First-principles data

cubic HfFeIrIn [F-43m, cubic]
functional: MACE-MPA-0 (machine-learned potential)
lowest optical-branch frequency at the BZ center (negative for an imaginary mode): 131.9 cm⁻¹

tetragonal NbPt [P4/mmm, tetragonal]
functional: DFT (r2SCAN)
volume per atom: 16.2 Å3/atom

tetragonal La2PtAu [P4/mmm, tetragonal]
functional: PET-OMat-S (machine-learned potential)
bulk modulus: 73 GPa

cubic ScZrMn4 [F-43m, cubic]
functional: DFT-PBEsol
calculated density: 7.248 g/cm^3
average distance from each atom to its closest neighbor: 2.573 Å
cell parameter a: 6.884 Å
mean Sc-site bond distance (CN = 16): 2.886 Å

triclinic TlGaCl5F [P1, triclinic]
functional: rev-vdW-DF2
calculated energy band gap: 1.04 eV

Nb3CN2 [Ima2]
functional: SCAN
remark: doubtful: it includes the strain energy of another functional's geometry
formation energy per atom: -1.02 eV/atom

Ti3MoCuNi [I4/mmm], +2% biaxial strain in the (110) plane, other dimensions held
functional: CHGNet 0.3.0 (machine-learned potential)
remark: without LO-TO splitting
maximum zone-center phonon frequency (no LO-TO splitting): 177 cm⁻¹

orthorhombic Mg2Cd2HgTe5 [Imm2, orthorhombic]
functional: OFR2
calculated energy band gap: 1.16 eV

tetragonal Sr2AuAg [P4/mmm, tetragonal]
functional: DFT-PBEsol
single-crystal elastic constant C13: 27.44 GPa
single-crystal elastic constant C33: 60.68 GPa
single-crystal elastic constant C44: 20.48 GPa
Drude ħω_p (rms average over x, y and z): 5.486 eV
intraband plasma frequency ω_p (E ∥ ab): 5.406 eV
unscreened plasma frequency along c: 5.642 eV

cubic CaZrO3 [Pm-3m]
functional: MACE-MPA-0 (machine-learned potential)
volume per atom: 14.4 Å3/atom
experiment: volume 12.99 Å³/atom (diffraction)

tetragonal Tl2CdZnF6 [P4/mmm, tetragonal]
functional: B3PW91
calculated min. direct gap: 5.535 eV

Ca2SF2 [P-3m1], +1.5% shear strain between [0001] and [1-100]
functional: vdW-DF2
E(ε) − E(0): 0.586 meV per atom
shear stress: 0.684 GPa

tetragonal YZr2N3 [I4/mmm, tetragonal], biaxially strained by +1% in the (001) plane
functional: DFT (r2SCAN)
relative change in the (001) interplanar spacing: -0.447 %

orthorhombic Mg3Cu2Zn [Cmmm, orthorhombic]
functional: DFT (r2SCAN)
electronic DOS in a window of about ±0.2 eV centered on the Fermi energy: 0.270 states/eV per atom
Drude ħω_p (rms average over x, y and z): 8.000 eV
direction-averaged ρλ: 9.630 10⁻¹⁶ Ω m²

orthorhombic Al2PAs [Pmc2_1, orthorhombic]
functional: DFT-PBEsol
formation energy per atom: -0.50 eV/atom

hexagonal Ta2NbB6 [P6/mmm, hexagonal]
functional: DFT-PBEsol
bulk modulus: 314 GPa

monoclinic Cd3N2 [C2/m, monoclinic]
functional: PET-MAD-S 1.6 (machine-learned potential)
formation energy per atom: 0.46 eV/atom
experiment: Cd3N2 (Sc2O3 type, Ia-3): formation enthalpy 38.6 kcal/mol (298 K)

tetragonal MgHfAu4Zn2 [P4/mmm, tetragonal]
functional: MACE-MPA-0 (machine-learned potential)
bulk modulus: 107 GPa

Li3VO4 [I-42m]
functional: hybrid DFT (HSE06)
calculated energy band gap: 5.87 eV
experiment: Li3VO4 (Pmn21): optical gap 3.87 eV (single crystal, UV-visible transmission edge)

rhombohedral BeTe [R-3m, rhombohedral]
functional: HSE06+D3(BJ)
calculated energy band gap: 2.54 eV
experiment: BeTe (zinc blende, F-43m): band gap 2.8 eV (300 K, indirect, optical reflection)

rhombohedral Hf3Te2Se [R32, rhombohedral]
functional: DFT (LDA)
lowest optical-branch frequency at the BZ center (negative for an imaginary mode): 93.18 cm⁻¹

rhombohedral GeSbSe3 [R-3, rhombohedral], uniaxially strained by -0.5% along [1-100]
functional: HSE06+D3(BJ)
calculated energy band gap: 0.37 eV

Cd3HgTe4 [R3m], at 1 GPa
functional: hybrid DFT (HSE06)
remark: without LO-TO splitting
maximum zone-center phonon frequency (no LO-TO splitting): 160 cm⁻¹

Sr2WO5 [C2/c]
functional: MACE-MPA-0 (machine-learned potential)
volume per atom: 15.3 Å3/atom

Zn6S3SeTe2 [P3m1]
functional: hybrid DFT (HSE06)
formation energy per atom: -0.78 eV/atom

orthorhombic La2NiGa3 [Pmm2, orthorhombic]
functional: HSEsol
calculated energy band gap: 0.00 eV

Ti2NbPt [Fm-3m]
functional: hybrid DFT (HSE06)
calculated energy band gap: 0.00 eV

orthorhombic Rb2LiBi [Cmcm, orthorhombic], biaxially strained by -2% in the (001) plane
functional: r²SCAN+SOC
calculated energy band gap: 0.49 eV

ZrIBr2 [Ama2]
functional: rev-vdW-DF2
electronic DOS in a window of about ±0.4 eV centered on the Fermi energy: 0.678 states/eV per atom

CsCl-type VRu
functional: WC
volume per atom: 13.2 Å3/atom
experiment: volume 13.37 Å³/atom (diffraction)

Ti2Ge5C7 [R3m], +2.4% biaxial strain in the (0001) plane, other dimensions held
functional: DFT (r2SCAN)
lowest optical-branch frequency at the BZ center (negative for an imaginary mode): 60.97 cm⁻¹
ε_∞ (isotropic average): 10.22
directionally averaged long-wavelength refractive index: 3.196

hexagonal Ni2InSn [P6_3/mmc, hexagonal]
functional: PET-OMat-S (machine-learned potential)
Hill shear modulus: 43.74 GPa
Young's modulus (Voigt–Reuss–Hill average): 115.7 GPa
single-crystal elastic constant C11: 185.7 GPa
single-crystal elastic constant C12: 89.12 GPa
single-crystal elastic constant C13: 78.70 GPa
single-crystal elastic constant C33: 132.9 GPa